First-principles data

| Compound | Symmetry | System | Theory | Calculated bandgap energy [eV] | experiment |
|---|---|---|---|---|---|
| ordered BaZr0.5Ti0.5O3 | No. 123 | external pressure of 8 GPa | hybrid DFT (HSE06) | 3.79 | BaZr0.5Ti0.5O3 (alloy, Pm-3m) at ambient pressure: band gap = 3.3 eV (diffuse reflectance) |
| o-hafnium(IV) oxide | No. 29 | +0.5% uniaxial strain parallel to [100] | DFT-PBE | 4.36 | HfO2 (phase not stated): band gap = 6.0 eV (gate dielectric) |
| actinium dihydride | No. 225 | - | DFT (r2SCAN) | 0.00 | - |
| Hf2PbBaO6 | No. 6 | - | hybrid DFT (HSE06) | 4.95 | - |